Computed values

| Formula | Space group | Method | Remark | Result | experiment |
|---|---|---|---|---|---|
| tetragonal Ni2Fe5 | #139 | r2SCAN | - | mean atomic volume 12 Å^3/atom | - |
| orthorhombic In5Ir2Sc4 | #55 | r2SCAN | - | ΔHf -0.7 eV/atom | - |
| monoclinic RbSeO2F | #11 | r2SCAN+rVV10 | - | compression modulus 22 GPa | - |
| monoclinic Zr8ON2 | #12 | r2SCAN | - | G 74 GPa; Young modulus 190 GPa | - |
| monoclinic (CH8N5)(C4N5) | #4 | PBEsol | - | compression modulus 7 GPa | - |
| geikielite (magnesium metatitanate) | #148 | r2SCAN, at 300 K with vibrations | - | vibrationally corrected r²SCAN volume at 300 K 10.36 Å^3/atom | volume = 10.25 Å³/atom (diffraction) |
| trigonal Sb3TeS2 | #164 | r2SCAN+D4 | - | mean atomic volume 28 Å^3/atom | - |
| cubic ordered Ga0.25Al0.75P | #215 | r2SCAN | - | density ρ 2.78 g/cc; E_compound − E_competing phases 3 meV atom⁻¹; cohesive energy per atom 4.08 eV/atom | - |
| orthorhombic TiBi2O5(100) surface | #36 | r2SCAN | - | surface energy 0.8 J m-2 | - |
| cubic ZrLu3O | #221 | r2SCAN+rVV10 | - | compression modulus 80 GPa | - |
| monoclinic BaSeF | #12 | HSE06 | - | calculated minimum vertical gap between the valence and conduction bands 2.98 eV | - |
| cubic AlLiSi(111) surface | #216 | r2SCAN | may be polar | surface energy 1.0 J m-2 | - |
| YCu2ScTe4 | P2/m | HSE06 | - | calculated minimum vertical gap between the valence and conduction bands 1.15 eV | - |
| rhombohedral Cu3Ba3Si2 | #166 | PBEsol | - | phonon-limited electrical resistivity at 300 K in the lowest-resistivity direction 57.79 micro-ohm cm; maximum-to-minimum directional resistivity ratio 1.21; ρph(77 K) from Ziman's resistivity formula 14.46 micro-ohm cm; temperature coefficient of the phonon-limited resistivity at 300 K 0.344 % per K; electron mean free time in the Drude model at 300 K 7.1 fs; plasma frequency (PBEsol) 3.24 eV | - |
| half-Heusler SnPtTi | - | r2SCAN | - | lattice contribution to the thermal conductivity along a at 300 K (Boltzmann transport, r2SCAN functional) 18.57 W m⁻¹ K⁻¹; lattice contribution to the thermal conductivity along b at 300 K (Boltzmann transport, r2SCAN meta-GGA) 18.57 W m⁻¹ K⁻¹; c-axis lattice thermal conductivity at 300 K from the Boltzmann transport equation with r2SCAN 18.57 W m⁻¹ K⁻¹; thermal-conductivity-weighted median phonon mean free path at 300 K from r2SCAN BTE calculations 143.8 nm; average LTC at 300 K excluding isotope scattering, from r2SCAN Boltzmann transport calculations 19.06 W m⁻¹ K⁻¹; 4-phonon to total scattering rate ratio for heat-carrying modes (phonon BTE, r2SCAN, 300 K) 4.5 % | - |
| monoclinic Hf5ScN5 | #12 | r2SCAN with the coupling to phonons | - | γ (r2SCAN) 14.29 mJ/(mol K²) | - |